Computed values

- patronite vanadium tetrasulfide (space group C2/c, #15): evGW@r²SCAN theoretical direct gap E_g,dir 1.881 eV; vs lab value: band gap = 1.0 eV (approximate)
- SnB₂O₃F₂ (space group P31m, #157): RS-DDH+SOC theoretical band gap 6.85 eV; vs lab value: band gap = 5.1 eV (powder, UV-vis reflectance)
- NaCl-type strontium oxide: r2SCAN low-frequency dielectric constant 16.9; vs lab value: static permittivity = 13
- Cu₂O₃ (copper(III) oxide) (space group Fdd2, #43): r2SCAN Θ_D (elastic) 470.4 K
- Cs₂ZnGeCl₆ (space group Fm-3m, #225): r2SCAN (remark: doubtful: two programs disagree under PBEsol) volume 27.3 Å³ per atom
- Hf₄SnPbAs₆ (space group I-42m, #121): HSE06 volume 20.3 Å³ per atom
- AgBS2 (space group I-42d): PBEsol+D3(BJ) (remark: doubtful: it includes the strain energy of another functional's geometry) ΔH_f -0.43 eV/atom
- YZnAsO (space group P4/nmm, #129): HSE06 theoretical band gap 1.84 eV; vs lab value: band gap = 1.9 eV (optical)
- AlSb (space group F-43m), +1% uniaxial strain along [110]: PBEsol volume 29.3 Å³ per atom; vs lab value: unstrained AlSb (F-43m): volume = 28.86 Å³/atom (diffraction)
- H₄SnNCl₃ (space group R3, #146): r²SCAN+D3(BJ) lowest zone-center optical phonon frequency (negative if imaginary) 42.46 cm^-1
- Ge₄Sn₃C (space group Pm, #6): PBEsol volume 23.7 Å³ per atom
- In₂TaNbO₈ (space group P2, #3): PBEsol low-frequency dielectric constant 19.5